Calculated properties

formula  symmetry  theory  cell volume per atom [A^3/atom]  measured
TiZrI4  Cm, No. 8  MACE-MPA-0+D3(BJ) (machine-learned potential)  31  -
beta-H2CoO2  -  r2SCAN+rVV10  8  -
beta-MoAg2O4  -  r2SCAN meta-GGA  14  volume = 14.45 Å³/atom (298 K, diffraction)
BaSb2O6  P-31m, No. 162  MACE-MPA-0 (machine-learned potential)  16  volume = 15.59 Å³/atom (294 K, diffraction)